At the PW91 level, HfFe6Si6 (P6/mmm) (remark: not the ground state) shows a calculated E$_{gap}$ of 0.00 eV. According to WC, BiSbTe$_{3}$ (R3m, no. 160) (at 4.5 GPa) (remark: doubtful: so small a gap may close between the k-points) has a calculated E$_{gap}$ of 0.03 eV. According to DFT (PBEsol), Cs$_{2}$O$_{6}$IBr (Cm, no. 8) has a calculated E$_{gap}$ of 3.08 eV. According to GLLB-SC, a sheet of Bi$_{2}$Sb$_{2}$Se$_{3}$TeS$_{2}$ has a calculated E$_{gap}$ of 1.26 eV. According to DFT-LDA, ZrTiO$_{4}$ (I$\bar{4}$m2, no. 119) (+1.2% uniaxial strain along [110]) has a calculated E$_{gap}$ of 2.16 eV. Experiment gives unstrained ZrTiO4 (alloy, Pbcn) a band gap of 3.65 eV (diffuse reflectance at room temperature). According to HSE06@PBE, SnSi$_{3}$O$_{8}$ (P3, no. 143) (+1.5% biaxial strain in the (0001) plane) has a calculated E$_{gap}$ of 5.29 eV. At the r2SCAN meta-GGA level, KO$_{3}$Cl (R3m, no. 160) (on the lattice of KO3Br) shows a calculated E$_{gap}$ of 5.76 eV. Experiment gives unstrained KO3Cl (P21/m) a band gap of 8.0 eV (reflection and photoemission yield spectra). According to PBE0, TiSiC$_{2}$ (P3m1, no. 156) has a calculated E$_{gap}$ of 2.10 eV. According to HSE06@PBE, Ge$_{2}$SiN$_{4}$ (Imma, no. 74) (-1% biaxial strain in the (001) plane) has a calculated E$_{gap}$ of 3.42 eV. At the HSE06 hybrid DFT level, Ga$_{4}$Se$_{3}$S (P3m1, no. 156) shows a calculated E$_{gap}$ of 1.85 eV. At the DFT (PBEsol) level, K$_{2}$Sr$_{8}$Si$_{3}$S$_{5}$ (Fmm2, no. 42) shows a calculated E$_{gap}$ of 0.00 eV. At the SCAN level, WMo$_{3}$S$_{8}$ (Pmm2, no. 25) shows a calculated E$_{gap}$ of 1.01 eV. At the HSE06@PBE level, KLaMg2O4 (P4/mmm) (+3% biaxial strain in the (001) plane) shows a calculated E$_{gap}$ of 2.63 eV. According to DFT (PBE), Ge$_{3}$C$_{2}$ (Cm, no. 8) (-0.75% biaxial strain in the (001) plane) has a calculated E$_{gap}$ of 0.00 eV. According to GW (G₀W₀@PBE), ZrOS (P$\bar{4}$m2, no. 115) (at 15 GPa) has a calculated E$_{gap}$ of 2.56 eV. According to r2SCAN meta-GGA, B19 WIr (Pmma) (+3.38% shear strain between [001] and [010]) has a calculated E$_{gap}$ of 0.00 eV. At the HSE06@PBE level, cubic Cs2RbAsBr6 (#225) shows a calculated E$_{gap}$ of 3.71 eV. At the LDA+U level, Pb$_{2}$TiSnO$_{6}$ (Pmm2, no. 25) (+1.8% shear strain between [010] and [001]) shows a calculated E$_{gap}$ of 1.96 eV. At the DFT (PBEsol) level, Ca$_{3}$Ag$_{3}$P$_{2}$Bi (P$\bar{6}$, no. 174) shows a calculated E$_{gap}$ of 0.00 eV. At the DFT (PBE) level, Hf$_{3}$ZrTiN$_{5}$ (Imm2, no. 44) (+2.25% shear strain between [010] and [100]) shows a calculated E$_{gap}$ of 0.00 eV. According to HSE06 hybrid DFT, In3AlB2N6 (Cm) (on the lattice of Ga3AlB2N6) has a calculated E$_{gap}$ of 2.20 eV. According to DFT (PBEsol), MgZnSe$_{2}$ (R3m, no. 160) has a calculated E$_{gap}$ of 1.56 eV. At the B3LYP level, Ga$_{2}$PSb (P$\bar{4}$m2, no. 115) shows a calculated E$_{gap}$ of 1.28 eV. According to DFT (PBE), Hf$_{2}$ZrVN$_{4}$ (Pmm2, no. 25) (remark: doubtful) has a calculated E$_{gap}$ of 0.00 eV. At the HSE06@PBE level, monoclinic Cd4 S1 Se1 Te2 (Pm, No. 6) shows a calculated E$_{gap}$ of 0.86 eV. At the MS2 level, ZrNi (P4/nmm, no. 129) (at 7.5 GPa) shows a calculated E$_{gap}$ of 0.00 eV. Experiment gives ZrNi (CrB type, Cmcm) at ambient pressure a band gap of 0 eV (a metal, no gap). At the r2SCAN+rVV10 level, Cu$_{3}$CTe (Pmmm, no. 47) shows a calculated E$_{gap}$ of 0.00 eV. According to r2SCAN meta-GGA, trigonal Mg$_{3}$As$_{2}$ has a calculated E$_{gap}$ of 1.40 eV. When Mg3As2 (cubic, Ia-3) is measured, the band gap is 2.6 eV. According to PBE0, K2MnS2 (Ibam) (remark: not the ground state) has a calculated E$_{gap}$ of 3.60 eV. At the r2SCAN0 level, SiO2 (I-42d) shows a calculated E$_{gap}$ of 8.90 eV. When SiO2 (quartz, P3121) is measured, the band gap is 9.0 eV (approximate). According to PW91, NbTi$_{3}$Si$_{2}$Ge$_{2}$ (Pmmm, no. 47) (+2.25% shear strain between [001] and [010]) has a calculated E$_{gap}$ of 0.00 eV. According to HSE06@PBE, CuAu-ordered GaAlN2 (P-4m2) (+1.5% shear strain between [110] and [001]) has a calculated E$_{gap}$ of 4.16 eV.